When KAsSe2 in Cc is calculated with rev-vdW-DF2, the calculated least direct gap is 1.47 eV. When brannerite-type MgV2O6 is calculated with rev-vdW-DF2, the calculated least direct gap is 2.59 eV. When Rb(H2SeO3)(HSeO3) in P212121 (on the r2SCAN structure) is calculated with G0W0@HSE06, the calculated least direct gap is 7.64 eV. When it is measured, the optical gap is 4.84 eV (single crystal, 293 K, optical absorption edge). We ran r2SCANh on NaSmP2S6 in P21/c (on the r2SCAN structure) (remark: 4f levels left out) and found that its calculated least direct gap is 3.87 eV. We ran LC-ωPBE on P-phase NaNbO3 in Pbcm (on the r2SCAN structure) and found that its calculated least direct gap is 9.25 eV. In the lab, NaNbO3 (Pbcm) shows a smallest direct gap of 4.45 eV (295 K, spectroscopic ellipsometry). We ran HSE06 on orthorhombic SrPbO3 and found that its calculated least direct gap is 1.41 eV. Experimentally, it has a band gap of 1.76 eV (optical). We ran G0W0@r2SCAN on Li4GeS4 in Pnma (on the r2SCAN structure) and found that its calculated least direct gap is 4.63 eV. As measured, it has a band gap of 4.13 eV (orthorhombic). When α-Zn3P2 in P42/nmc is calculated with rev-vdW-DF2, the calculated least direct gap is 0.27 eV. In experiments on Zn3P2 (P42/nmc), the band gap is 1.5 eV (tetragonal, direct). We ran r2SCANh on diamond cubic Si in Fd-3m (on the r2SCAN structure) and found that its calculated least direct gap is 3.24 eV. Measurements on it find a smallest direct gap of 3.4 eV (298 K, at Γ). We ran r2SCANh on wurtzite BeO and found that its calculated least direct gap is 9.56 eV. In experiments on it, the band gap is 10.5 eV (wurtzite, approximate value). When chalcopyrite MgSiP2 is calculated with PBE0, the calculated least direct gap is 2.66 eV. In experiments on it, the band gap is 2.34 eV (chalcopyrite, UV-vis-NIR transmittance). When CsCdAuS2 in Cmme is calculated with PBE, the calculated least direct gap is 2.44 eV. When Ca3Fe2Si3O12 in Ia-3d is calculated with rVV10, the calculated least direct gap is 0.90 eV. When BiTeCl in P63mc (r2SCAN+rVV10 optimized structure) is calculated with B3LYP, the calculated least direct gap is 2.22 eV. In the lab, it shows a band gap of 0.77 eV (an absorption edge that doping may raise slightly, at 5 K, by infrared transmission, on thin flakes). When K2CuNbS4 in Fddd is calculated with PBE0, the calculated least direct gap is 3.95 eV. We ran PBE0 on yttrium aluminum garnet (Y3Al5O12) and found that its calculated least direct gap is 7.05 eV. Experiment gives it an optical gap of 6.9 eV (295 K, host exciton peak).